First-principles data

Compound & Symmetry & System & experiment & Theory & Remark & Average volume per atom [Å^3/atom] \\
\hline
VCuZn$_2$ intermetallic & P4/mmm & - & - & PET-OMat-S (machine-learned potential) & not the ground state & 13.7 \\
C49 ZrSi$_2$ & - & - & volume 16.71 Å³/atom (diffraction) & HSE12s+SOC & - & 16.5 \\
Sb$_6$TeO$_{12}$ & R$\bar{3}$ & - & - & SevenNet-l3i5 (machine-learned potential) & - & 17.5 \\
LuMoN$_3$ (lutetium molybdenum nitride) & Ama2 & - & - & GGA-PBEsol & - & 13.8 \\
MgMo$_5$Te$_8$ (magnesium molybdenum telluride) & F$\bar{4}$3m & - & - & vdW-DF3-opt1 & - & 26.6 \\
CrSbBi & C2/m & - & - & r2SCAN+rVV10 & - & 23.4 \\
CIN & R3m & - & - & HSE06+D3 & - & 28.2 \\
C5H12Cl2N4OZn & P-1 & - & volume 11.14 Å³/atom (100 K, diffraction) & rVV10 & - & 10.3 \\
Cs$_3$O$_4$F & I4/mmm & at p = 2 GPa & - & GGA-PBEsol & - & 21.7 \\
Ta$_2$Ru$_3$CrN$_6$ (tantalum ruthenium chromium nitride) & C2/m & - & - & BEEF-vdW & - & 10.2 \\
Mg$_2$Zn$_3$S$_2$Se$_3$ & Imm2 & - & - & B3LYP & - & 23.8 \\
Ca3N2 & P63/mmc & - & - & GGA-PBEsol & - & 18.7 \\